Simulation summary

Mg8AlSn7As16 (I-4); HSEsol; net moment 0.00 μB per atom
stannite GaZn₂CuSe₄; the study of doping limits (r2SCAN, against HSE06's band edges); n-type doping limit below the conduction-band bottom 0.537 eV; p-type doping limit above the valence-band top 0.26 eV
ordered Mg₀.₇₅Zn₀.₂₅O (No. 221); an optimally tuned hybrid with spin-orbit coupling; calculated band gap 5.73 eV
Zn₂Mg₆Ba (No. 123); DFT-r2SCAN; shear modulus 19 GPa; Young's modulus 49 GPa
Al₃NiEr₃Ge₂ (No. 189); DFT-r2SCAN; volume 18.6 Å³ per atom [lab value: volume = 18.65 Å³/atom (295 K, diffraction)]
BeZnTe₂ (No. 122); r2SCAN+rVV10; bulk modulus 57 GPa
RuSr₂N₂ (No. 139), (110)-oriented surface; r2SCAN+rVV10; surface energy 0.70 J/m²
AlYTeO₆ (No. 163), (101̄2)-oriented surface; DFT-r2SCAN; surface energy 1.34 J/m²
PuSb₃ (No. 12); DFT-r2SCAN; net moment 0.00 μB per atom
Mg₃SeS₂ (No. 9); r2SCAN+rVV10; net moment 0.00 μB per atom
La₃Ge₅ (No. 43); DFT-r2SCAN; volume 25.2 Å³ per atom
PtSr₂N₂ (No. 139), (211)-oriented surface; DFT-r2SCAN; surface energy 0.81 J/m²
NbSi₁₅B₈P₈ (No. 5), (110)-oriented surface; DFT-r2SCAN (remark: may be polar); surface energy 1.64 J/m²
In₂AuPd (No. 164); DFT-r2SCAN; density 10.40 g/cm³; energy above competing phases 13 meV/atom; cohesive energy 3.48 eV/atom; states at Fermi level 0.39 per eV per atom
GaPt₃Ca₂ (No. 166); DFT-r2SCAN; volume 18.5 Å³ per atom
SrBiO3 (P21/c); DFT-r2SCAN; electronic permittivity by r2SCAN 6.97